{"compound": "InGaZnO4", "space_group": "No. 10", "system": "Hf_In–V_Ga pair, ordered arrangement of the alloy atoms", "method": "PBE0", "remark": "Hf_In–v_Ga can rearrange into a lower defect; v_Ga(-2) can rearrange into a lower defect; v_Ga can rearrange into a lower defect", "binding energy (positive if they attract) (Hf_In(+1) + v_Ga(-2) → Hf_In–v_Ga(-1)) [eV]": 0.90}
{"compound": "Cu2InGaS4(1 1 0) surface", "space_group": "No. 82", "system": "S termination above CuGa, from the bulk band edges", "method": "r2SCAN", "ionization energy [eV]": 5.33}
{"compound": "MgO", "space_group": "No. 225", "system": "Co diffusing interstitially, rock-salt, q=+1, unpaired electrons: 2", "method": "HSE06", "migration barrier (in all three dimensions) [eV]": 0.28}
{"compound": "PdO2", "space_group": "P-3m1", "method": "HSE06", "calculated layer band gap [eV]": 3.17}
{"compound": "Mn4Ta2O9", "space_group": "P-3c1", "method": "r2SCAN+U", "calculated least direct gap [eV]": 3.14, "calculated band gap with spin-orbit coupling [eV]": 3.11, "experiment": "band gap 3.5 eV (powder, UV-vis diffuse reflectance)"}
{"compound": "InAl2As3", "space_group": "No. 9", "system": "Sn_In", "method": "HSE06", "transition level above valence band (+1/0) [eV]": 1.84, "transition level below conduction band (+1/0) [eV]": 0.20, "transition level above valence band (0/-1) [eV]": 2.01, "transition level below conduction band (0/-1) [eV]": 0.03}
{"compound": "LaFeRhGe2(0 0 1) surface", "space_group": "No. 119", "system": "La termination above Ge", "method": "r2SCAN", "work function [eV]": 2.30}
{"compound": "Cd2TeSe", "space_group": "No. 115", "system": "Li_Cd", "method": "r2SCAN+rVV10 with HSE06 band edges", "transition level above valence band (0/-1) [eV]": 0.06, "transition level below conduction band (0/-1) [eV]": 1.29}
{"compound": "Nb2Te3", "space_group": "No. 12", "system": "Te vacancy diffusion, path: the easiest that leads in all three directions", "method": "r2SCAN+rVV10 on a learned potential's paths", "migration barrier in all three directions [eV]": 2.34}
{"compound": "Ag3AuF12", "space_group": "No. 2", "method": "r2SCAN", "states at Fermi level with spin-orbit coupling [per eV per atom]": 0.07}
{"compound": "Cs2Pd(N3)4", "space_group": "No. 14", "system": "V_Cs", "method": "r2SCAN with HSE06 band edges", "remark": "further charges may be stable", "unpaired electrons (charge 0)": 1, "unpaired electrons (charge -1)": 0.00}
{"compound": "HfB12", "space_group": "No. 225", "system": "dilute solid solution of aluminum", "method": "r2SCAN", "remark": "it replaces Hf; with a chemical potential of -3.21 eV for the replaced atom", "heat of solution from its element [eV]": 1.08}
{"compound": "TbCu4Ag(1 1 1) surface", "space_group": "No. 216", "system": "Ag termination above Cu and, on the other side, 3 Cu termination above Tb", "method": "r2SCAN", "mean surface energy [J/m²]": 1.51, "mean tensile surface stress averaged over directions [N/m]": 0.7}
{"compound": "Sr4ScMoO8(0 0 1) surface", "space_group": "No. 10", "system": "2 O termination above 2 Sr, from the bulk band edges", "method": "r2SCAN+U", "ionization energy [eV]": 2.92}
{"compound": "Sn5TeSe4", "space_group": "C2/m", "system": "(101) surface, ending in Sn5TeSe4 over Sn5TeSe4", "method": "r2SCAN+rVV10", "surface energy [J/m2]": 0.33}
{"compound": "Al2O3", "space_group": "Pna21", "system": "S on O's site, site 4a at 0.02 0.82 0.13, in the growth that favours it most", "method": "r2SCAN with HSE06 band edges", "remark": "further charges may be stable", "formation energy with Fermi level at valence band top (charge +4) [eV]": -2.49, "formation energy with Fermi level at valence band top (charge +3) [eV]": -1.04, "formation energy with Fermi level at valence band top (charge +2) [eV]": -0.50, "formation energy with Fermi level at valence band top (charge +1) [eV]": 0.87, "formation energy with Fermi level at valence band top (charge 0) [eV]": 2.72}
{"compound": "La2Ta3O8S2", "space_group": "No. 58", "system": "Cl_O, 8h site at (0.06, 0.4, 0.26)", "method": "r2SCAN with HSE06 band edges", "remark": "further charges may be stable", "zero phonon line (hole capture at charge 0) [eV]": 1.05, "relaxation energy (hole capture at charge 0) [eV]": 0.54, "mean phonon energy (hole capture at charge 0) [meV]": 81, "lower bound on the Huang Rhys factor (hole capture at charge 0)": 6.6, "classical barrier to nonradiative capture (hole capture at charge 0) [eV]": 0.13, "emission peak if radiative (hole capture at charge 0) [eV]": 0.52}
{"compound": "Ca3Mg2Cu2Sb4(10-10) surface", "space_group": "No. 164", "system": "a half layer of Ca termination above MgCuSb2, from the bulk band edges", "method": "HSE06", "electron affinity [eV]": 1.89}
{"compound": "Ag2Al2TeSe3", "space_group": "No. 5", "system": "H_i", "method": "r2SCAN+rVV10 with HSE06 band edges", "transition level above valence band (+1/-1) [eV]": 1.15, "transition level below conduction band (+1/-1) [eV]": 1.05}
{"compound": "GaRuO4(1 0 -1) surface", "space_group": "No. 14", "system": "2 O termination above GaRu", "method": "r2SCAN", "surface energy [J/m2]": 1.24}
{"compound": "Y3Ru4Al12", "space_group": "P63/mmc", "system": "(10-10) surface, ending in half a plane of Y over 4 Al", "method": "r2SCAN", "work function [eV]": 3.66}
{"compound": "Cr3Si-type Nb3Pt(1 0 0) surface", "system": "a half layer of Nb termination above Nb2Pt", "method": "r2SCAN", "work function [eV]": 4.11}
{"compound": "ZnAl2GeN4", "space_group": "I-42m", "system": "Li on Zn's site", "method": "r2SCAN with HSE06 band edges", "remark": "further charges may be stable", "unpaired electrons (charge 0)": 1, "unpaired electrons (charge -1)": 0.00}
{"compound": "YAl7N8", "space_group": "No. 8", "system": "Al_N, site at 0.7 0 0.01, multiplicity 2, Wyckoff letter a", "method": "r2SCAN with HSE06 band edges", "transition level above valence band (+1/0) [eV]": 2.67, "transition level below conduction band (+1/0) [eV]": 1.86, "transition level above valence band (0/-1) [eV]": 3.14, "transition level below conduction band (0/-1) [eV]": 1.39, "transition level above valence band (-1/-2) [eV]": 3.65, "transition level below conduction band (-1/-2) [eV]": 0.88}